Compound & Symmetry & Case & Functional & Remark & Volume [Å³ per atom] & expt. \\
\hline
PbSnP2 & R3m & under biaxial strain of +3% in the (0001) plane & PBE+D3(BJ) & - & 31.9 & - \\
CsAgP2S6 & Imm2 & - & PBE & doubtful: it relaxed to a cell whose proportions differ from the given one's by over 8% & 34.6 & - \\
PbSi11 & P3m1 & - & WC & - & 21.7 & - \\
NaO4I & I41/a & -1.2% uniaxial strain along [110] & CHGNet 0.3.0 (machine-learned potential) & - & 14.4 & unstrained NaO4I (I41/a): volume 14.18 Å³/atom (diffraction) \\
CrTeMo2O12 & I4mm & - & PET-OMAD-S (machine-learned potential) & - & 14.4 & - \\
LaBiGa2O6 & P4/mmm & at 6 GPa & PET-OMat-S (machine-learned potential) & - & 11.6 & - \\
LaCuS2 & P2_1/c & uniaxial strain ε = -2% along [010] & SevenNet-0 (machine-learned potential) & - & 20.7 & unstrained LaCuS2 (P21/c): volume 20.70 Å³/atom (diffraction) \\
MoMnB8 & P2/m & - & SevenNet-l3i5 (machine-learned potential) & - & 8.1 & - \\
Ga6AsSb5 & Cm & under biaxial strain of +0.5% in the (001) plane & r2SCAN & - & 28.0 & - \\
PtPdSi2 & P21/m & -1.2% uniaxial strain along [001] & PBEsol & - & 14.7 & - \\
HfWC2 & R-3m & -2% uniaxial strain along [1-100] & PBE & - & 11.2 & - \\
1T-tin diselenide & - & - & revPBE+D3(BJ) & - & 24.7 & volume 25.74 Å³/atom (diffraction) \\
ordered InP0.4As0.4Sb0.2 & R3m & - & PBE+D3(BJ) & - & 28.8 & - \\
zinc-blende magnesium oxide & - & - & PBEsol & - & 11.9 & MgO (Fm-3m): volume 9.34 Å³/atom (diffraction) \\
wurtzite zinc telluride & P6_3mc & - & LDA & - & 26.6 & volume 27.59 Å³/atom (diffraction) \\
Rb2CaH4 & I4/mmm & under biaxial strain of -3% in the (110) plane & WC & - & 19.7 & unstrained Rb2CaH4 (I4/mmm): volume 21.57 Å³/atom (diffraction) \\
Cu2GaAl2 & P3m1 & - & MACE-MPA-0 (machine-learned potential) & - & 15.0 & - \\
GaAl3O6 & R-3 & -1.5% uniaxial strain along [0001] & CHGNet 0.3.0 (machine-learned potential) & - & 9.6 & - \\
RuCo11 & Pmm2 & under biaxial strain of -1% in the (001) plane & MACE-MPA-0 (machine-learned potential) & - & 11.0 & - \\
D019 YAl3 & P63/mmc & -1.2% biaxial strain in the (0001) plane & r2SCAN & - & 19.2 & - \\
strontium titanate & R3m & - & LDA & - & 11.5 & SrTiO3 (Pm-3m): volume 11.91 Å³/atom (diffraction) \\
ordered W0.25Mo0.75SSe & P3m1 & uniaxial strain ε = +3% along [11-20] & GFN1-xTB (tight binding) & doubtful: it relaxed to a cell whose proportions differ from the given one's by over 8% & 18.9 & - \\
Ga3PAsSb & Cm & - & PBEsol & - & 23.5 & - \\
Fe2CoNi & P4/mmm & under biaxial strain of -1.5% in the (001) plane & PET-OMat-S (machine-learned potential) & - & 11.3 & - \\